Calculated properties

We ran PET-OMAD-S (machine-learned potential) on Ir6SnGe2B6 in Fmmm and found that its formation enthalpy is -0.13 eV/atom.
When monoclinic Mg3Rh2Zn4 in #12 is calculated with BLYP (remark: doubtful: it includes the strain energy of another functional's geometry), the formation enthalpy is -0.38 eV/atom.
When orthorhombic Ga2La5 in #72 is calculated with MACE-MPA-0 (machine-learned potential), the formation enthalpy is -0.34 eV/atom.
We ran DFT (LDA) on rhombohedral zinc selenide (ZnSe) in #160 (remark: doubtful: it includes the strain energy of another functional's geometry) and found that its formation enthalpy is -0.56 eV/atom. Experiment gives ZnSe (F-43m) a formation enthalpy of -38 kcal/mol (298 K).
We ran MACE-MPA-0+D3(BJ) (machine-learned potential) on tetragonal O4STe3Zr4 in #107 (remark: doubtful: it relaxed to a cell whose proportions differ from the given one's by over 8%) and found that its formation enthalpy is -2.33 eV/atom.
We ran SevenNet-0+D3(BJ) (machine-learned potential) on an isolated sheet of orthorhombic MgO8Sn7 in #38 (1L nanosheet) and found that its formation enthalpy is -1.41 eV/atom.
When monoclinic Ag2Ba4N in #11 is calculated with PET-OMAD-S (machine-learned potential), the formation enthalpy is -0.24 eV/atom.
When Cs2CeIBr5 in Cm is calculated with DFT-PBEsol, the formation enthalpy is -1.85 eV/atom.
We ran DFT-PBEsol on rhombohedral O6TiV3 in #146 (remark: doubtful) and found that its formation enthalpy is -2.55 eV/atom.
We ran DFT-PBEsol on CaZnAs in C2/m and found that its formation enthalpy is -0.76 eV/atom.
We ran PET-OMat-S (machine-learned potential) on orthorhombic P2SnSr2 in #36 and found that its formation enthalpy is -0.82 eV/atom.
When rhombohedral C2Hf3 in #166 is calculated with DFT-PBEsol, the formation enthalpy is -0.84 eV/atom.
We ran MACE-MPA-0 (machine-learned potential) on hexagonal BiC2SnY4 in #187 and found that its formation enthalpy is -0.60 eV/atom.
When RuGa2 in Fddd is calculated with MACE-MPA-0 (machine-learned potential), the formation enthalpy is -0.38 eV/atom. In the lab, it shows a formation enthalpy of -123 kJ/mol (give or take 0.017, by direct synthesis calorimetry).
We ran r2SCAN+SOC on tetragonal Ga3Ti2 in #83 (remark: doubtful: it includes the strain energy of another functional's geometry) and found that its formation enthalpy is -0.51 eV/atom.
When VSe2N3Cl2 in P-1 is calculated with PET-OMat-S+D3(BJ) (machine-learned potential), the formation enthalpy is -0.18 eV/atom.